Cu$_2$MgSiS$_4$ in Pmn2$_1$, Sc at the Cu position, sublattice concentration 1/8 by r2SCAN+rVV10 => theoretical widest gap near the Fermi level 1.559 eV, theoretical gap between filled and empty levels 0.000 eV; vs measured: undoped Cu2MgSiS4 (Pmn21): optical gap 3.2 eV (at an unstated temperature, by diffuse reflectance)
CuPN$_2$ in I$\bar{4}$2d, Pt at the P position, 25% Pt substitution by HSE06 hybrid DFT (remark: doubtful: the cells may be in different spin or electronic states, so their differences needn't come from the stated change) => theoretical widest gap near the Fermi level 1.597 eV, theoretical gap between filled and empty levels 0.000 eV
Cd3ZnS3Se in Amm2, neutral S-on-Se antisite, 32-atom cell by r2SCAN+SOC => theoretical widest gap near the Fermi level 1.332 eV, theoretical gap between filled and empty levels 1.332 eV
SiSTe in P$\bar{1}$, Sb at the Si position, sublattice concentration 1/12 by HSE06+D3(BJ) => theoretical widest gap near the Fermi level 1.180 eV, largest spin moment on one atom 0.225 μB
Rb5AgAs2 in R-3m, Se substituting for As, 1 in 8 by r2SCAN+D3(BJ) => theoretical widest gap near the Fermi level 0.821 eV, theoretical gap between filled and empty levels 0.000 eV
KH$_2$N in P2$_1$2$_1$2, neutral native N interstitial, 32-atom host supercell by ωB97X => theoretical widest gap near the Fermi level 7.826 eV, theoretical gap between filled and empty levels 7.826 eV, net spin moment of the cell 1 μB, largest spin moment on one atom 0.336 μB
Mo$_3$S$_3$SeTe$_2$ in Cm, neutral Te antisite on the S site (site 2 of 2), 36-atom host supercell by GW (G₀W₀@r2SCAN) => theoretical widest gap near the Fermi level 0.962 eV, theoretical gap between filled and empty levels 0.962 eV
hexagonal GaYO$_3$ in P6$_3$cm, S at the O position (site 3 of 4), sublattice concentration 1/18 by OFR2 => theoretical widest gap near the Fermi level 2.713 eV, theoretical gap between filled and empty levels 2.713 eV